First-principles data

monoclinic LiVO3·H2O (P21/m), (001) face / r2SCAN+rVV10 / ionization energy: 7.0 eV
Ba2Sr2ZrW3O6N6 (Amm2) / HSE06 / calculated smallest valence-to-conduction band separation at the same k-point: 3.34 eV / calculated band gap including spin-orbit coupling: 1.75 eV
hexagonal Ba3O4 (P63/mmc) / r2SCAN / total magnetic moment per atom: 0.0 μ_B/atom
Hg6SiAs2S2F6 (P3m1) / r2SCAN+rVV10 / E_exf: 22.2 meV Å⁻²
tetragonal SnOs2Zr3LaBaS (P4/nmm) / r2SCAN (remark: the magnetic order is undecided) / total magnetic moment per atom: 0.1 μ_B/atom
Ac8Mg7Ir4 (P-3) / r2SCAN+rVV10 / bulk modulus B0: 34 GPa
Li2BaSrP2 (Pnnm) / HSE06 / calculated electronic band gap: 1.9 eV
tetragonal Al3Li3Sb4 (P-42m), (110) face / r2SCAN+rVV10 / surface energy per unit area: 0.5 J m⁻²
tetragonal Ta7Ba2O8S2 (I4/mmm) / r2SCAN / mean atomic volume: 15 A^3/atom
RbPb2IBr4 (I4/mcm) / HSE06 / calculated electronic band gap: 3.3 eV [measured: RbPb2IBr4 (alloy, tetragonal layered, RbPb2Br5 type, I4/mcm): optical gap = 2.94 eV (optical absorption spectroscopy)]
Hg3(BF4)2F4 (R-3), start: r²SCAN / G0W0@r2SCAN / minimum over k of Ec(k) − Ev(k) in r2SCAN-based G0W0: 5.45 eV / energy of the minimum direct gap above Eg in r²SCAN-based G₀W₀: 0.41 eV
Ca8As2S5 (P21/c) / r2SCAN / heat of formation: -2.1 eV per atom
tetragonal FeTa4Si (P4/mcc) / r2SCAN / elastic shear modulus: 124 GPa / modulus of elasticity: 314 GPa
monoclinic Sr2KSi3ON5 (P21/c) / r2SCAN / mean atomic volume: 14 A^3/atom
tetragonal VAcO3 (I4/mcm) / HSE06 / calculated smallest valence-to-conduction band separation at the same k-point: 2.79 eV / volumetric mass density: 8.66 g/cc / energy relative to the most stable decomposition products: -142 meV/atom
monoclinic GaInO3 / G0W0@r2SCAN (with r2SCAN's spin-orbit coupling added) / calculated minimum direct band gap (G0W0+SOC): 4.04 eV / calculated G0W0+SOC direct–fundamental gap difference: 0.05 eV
triclinic NaGe28MoTe6Se24 (P1), element: Mo / r2SCAN, with a core hole / mean EB(Mo 3d5/2) with the core hole included: 228.24 eV / range of Mo 3d5/2 core-level binding energies across sites: 0.00 eV
cubic YBa26PO26 (Fm-3m) / r2SCAN0 / total magnetic moment per atom: 0.0 μ_B/atom
hexagonal Nb3S4 (P63/m) / r2SCAN / elastic shear modulus: 52 GPa / modulus of elasticity: 133 GPa
tetragonal Ni4Co4Sc5Si2 (I41/a), (100) face / RPBE (remark: on the ScNi side of (100), nearest to Co and Sc) / DFT-RPBE N2 dissociation barrier starting from the gas-phase molecule: 0.09 eV
triclinic MoSi7Se8S8 (P1) / r2SCAN+rVV10 (remark: the magnetic order is undecided) / total magnetic moment per atom: 0.1 μ_B/atom
cubic Sc3BiS6 (Ia-3) / HSE06 / calculated smallest valence-to-conduction band separation at the same k-point: 1.88 eV / calculated band gap including spin-orbit coupling: 1.57 eV / volumetric mass density: 3.89 g/cc / energy relative to the most stable decomposition products: 62 meV/atom
monoclinic Se3S (C2), (101) face / r2SCAN+rVV10 / surface energy per unit area: 0.2 J m⁻²
hexagonal Al3PtNi2La3 (P-62m) / r2SCAN / mean atomic volume: 21 A^3/atom